DFT results

## zinc-blende HgSe (F-43m)
Stillinger-Weber (force field) results
atomic volume: 28.1 Å³ per atom
expt.: volume = 27.98 Å³/atom (diffraction)